Simulation summary

Co3Zn2Sn [P-3m1] by DFT (r2SCAN) => volume 12.5 Å3/atom
CSe [#62], at a pressure of 0.5 GPa by r2SCAN+D3(BJ) => volume 25.0 Å3/atom
2H delafossite CuAlO2, +2.4% [11-20] uniaxial strain by DFT (r2SCAN) => volume 10.1 Å3/atom; vs experimental value: unstrained CuAlO2 (P63/mmc): volume = 9.99 Å³/atom (diffraction)
InGa7Te3Se5 [#156], under biaxial strain of +1.5% in the (0001) plane by HSE06+D3 => volume 28.3 Å3/atom
Ni2V2Si3Ge [#99] by DFT (r2SCAN) => volume 12.2 Å3/atom
TiNbMo6 [P4/mmm] by MACE-MPA-0 (machine-learned potential) => volume 16.1 Å3/atom
cubic AlBiO3 by DFT (r2SCAN) => volume 10.6 Å3/atom
Co3Pd5 [#123], under biaxial strain of -1.5% in the (001) plane by DFT (r2SCAN) => volume 13.4 Å3/atom
SrAuAs [#187], under biaxial strain of +2.4% in the (0001) plane by DFT (PBEsol) => volume 25.2 Å3/atom
Cs2UO2Cl4 [#12], under biaxial strain of +3% in the (010) plane by PET-OMat-S+D3(BJ) (machine-learned potential) => volume 30.4 Å3/atom; vs experimental value: unstrained Cs2UO2Cl4 (C2/m): volume = 29.24 Å³/atom (diffraction)
TiO2 [#227] by rev-vdW-DF2 => volume 24.6 Å3/atom; vs experimental value: TiO2 (P42/mnm): volume = 10.40 Å³/atom (diffraction)
FeNb2S6 [#8], +1.6% [010] uniaxial strain by HSE06+D3 => volume 18.2 Å3/atom
AgGe2Te3 [#12], Immm-ordered by DFT (PBEsol) => volume 24.5 Å3/atom
Cu2HgSnTe4 [#121], -1.2% [001] uniaxial strain by DFT (PBEsol) => volume 29.5 Å3/atom
BaAg2HfSe4 [#23] by hybrid DFT (HSE06) => volume 28.7 Å3/atom
RbKBrI [P4/mmm], +0.8% biaxial strain in the (110) plane by DFT (PBEsol) => volume 42.7 Å3/atom
C2N2O6S2 [C2/c] by HSE06+D3 => volume 13.2 Å3/atom
Mg2N2S [C2/m] by PET-OMat-S (machine-learned potential) => volume 13.6 Å3/atom
Li2TlAsS4 [#121] by PET-OMat-S (machine-learned potential) => volume 23.3 Å3/atom
C5H4N2O3S2 [P-1], at 1 GPa by r2SCAN+D3(BJ)-ATM => volume 10.4 Å3/atom; vs experimental value: C5H4N2O3S2 (P-1) at ambient pressure: volume = 11.38 Å³/atom (293 K, diffraction)
As4GeS8 [#216], at a pressure of 4.5 GPa by hybrid DFT (HSE06) => volume 20.7 Å3/atom
SrCaY4O8 [#216], under biaxial strain of -1.6% in the (001) plane by DFT (r2SCAN) => volume 16.1 Å3/atom
Rb2SI4 [I4/mmm] by AM05 => volume 47.9 Å3/atom
LiBGeO4 [#82] by PET-MAD-S 1.6 (machine-learned potential) => volume 10.0 Å3/atom; vs experimental value: volume = 9.99 Å³/atom (diffraction)